Compound & Symmetry & Case & Method & Remark & Result & measured \\
\hline
HfMoN2 & P-3m1 & - & DFT-r2SCAN & doubtful & density of electronic states g(E) within roughly 0.2 eV on either side of the Fermi level 0.247 states/eV per atom & - \\
K3GaSe3 & P21/c & -4.5% biaxial strain in the (010) plane & HSE06@PBE & - & computed direct gap Eg,dir 3.110 eV & - \\
trigonal Zn3CdS3Se & P3m1 & - & vdW-DF & - & mh* (harmonic average over directions) 0.350 m_0; modulus of rigidity (Hill average) 22.73 GPa; aggregate Young's modulus Y (VRH) 58.85 GPa; elastic constant C11 76.92 GPa; elastic constant C12 33.06 GPa & - \\
antiperovskite Sc3InB & Pm-3m & - & DFT-PBEsol & - & V/N 19.9 Å^3/atom & volume = 18.96 Å³/atom (diffraction) \\